{"compound": "CuInTe2", "space_group": "I-42d", "method": "DD-r2SCANH with spin-orbit coupling", "computed band gap [eV]": 0.72, "observed": "band gap 0.95 eV"}
{"compound": "Mg3Ag4", "space_group": "I4/mmm", "system": "neutral Mg vacancy, Mg-rich", "method": "r2SCAN", "formation energy [eV]": 1.55}
{"compound": "Ag24OS7F8", "space_group": "R3", "method": "r2SCAN, without spin-orbit coupling, averaged at 300 K, over all directions", "mean hole mass [mₑ]": 2.03}
{"compound": "Hg2CdTe3", "space_group": "Cc", "system": "(101) surface", "method": "r2SCAN+rVV10", "surface energy [J/m2]": 0.30}
{"compound": "bismuth indium oxide (BiInO2)", "space_group": "Imma", "method": "r2SCAN+rVV10", "net magnetic moment [μB/atom]": 0.00}
{"compound": "indium oxide (In16O23)", "space_group": "P1", "system": "no spin", "method": "r2SCAN", "computed band gap [eV]": 1.30}
{"compound": "layered hexagonal MoMgN2", "method": "r2SCAN", "formation energy [eV/atom]": -1.07}
{"compound": "Ag2CdSiTe4", "space_group": "I-42m", "method": "HSE06+D3", "computed least direct gap [eV]": 1.25, "computed band gap with spin-orbit coupling [eV]": 1.01, "density [g/cm³]": 6.01, "energy above competing phases [meV/atom]": 18}
{"compound": "tetradymite-type Hf2PTe2", "space_group": "R-3m", "method": "r2SCAN+D4", "density [g/cm³]": 8.53, "energy above competing phases [meV/atom]": -4, "states at Fermi level [per eV per atom]": 0.29}
{"compound": "La7Ti8VSb8O48", "space_group": "P312", "method": "r2SCANh", "computed band gap [eV]": 2.73}
{"compound": "iron niobium telluride (FeNbTe3)", "space_group": "P21/m", "method": "r2SCAN", "formation energy [eV/atom]": -0.38}
{"compound": "bismuth indium telluride (BiIn3Te2)", "space_group": "P-3m1", "method": "r2SCAN+rVV10", "bulk modulus [GPa]": 50}
{"compound": "Mg4Nb6O19", "space_group": "I23", "method": "r2SCAN+rVV10", "net magnetic moment [μB/atom]": 0.00}
{"compound": "calcium gallium oxide (Ca3Ga2O6)", "space_group": "I4/mmm", "system": "(001) slab", "method": "r2SCAN", "semilocal ionisation energy [eV]": 4.79, "semilocal electron affinity [eV]": 2.57}
{"compound": "Rb2NaInCl6", "space_group": "Fm-3m", "method": "r2SCAN+rVV10", "volume [Å³/atom]": 27.6}
{"compound": "intermetallic BaPd3Hg2", "space_group": "Pmmm", "system": "no spin", "method": "r2SCAN", "volume [Å³/atom]": 22.1}